First-principles data

B9 Ba1 Li1 O15 (R3̄c) / HSEsol / enthalpy of formation: -2.70 eV/atom
B2 cobalt monoaluminide / AM05 / enthalpy of formation: -0.62 eV/atom [measured: formation enthalpy = -108.4 kJ/mol (B2)]
Be3 Mn4 O12 S1 Si3 (P4̄3n) / r²SCAN+U / enthalpy of formation: -2.69 eV/atom
C15 TmPt₂ / revTPSS / enthalpy of formation: -1.09 eV/atom
hexagonal Na3Sb (P63/mmc) / r²SCAN+D3 / enthalpy of formation: -0.59 eV/atom [measured: formation enthalpy = -47.2 kcal/mol, or -0.512 eV/atom (Na3Bi type, 298 K)]
Heusler Ni2HfAl (Fm-3m) / GGA-PBE / enthalpy of formation: -0.63 eV/atom [measured: formation enthalpy = -232.8 kJ/mol (high-temperature direct synthesis calorimetry)]
Br9 Rb3 Sb2 (P3̄m1) / HSEsol / enthalpy of formation: -1.22 eV/atom
Ag2 Y1 (I4/mmm), r2SCAN-optimized structure / RPA / enthalpy of formation: -0.32 eV/atom [measured: formation enthalpy = -79.8 kJ/mol (high-temperature direct synthesis calorimetry)]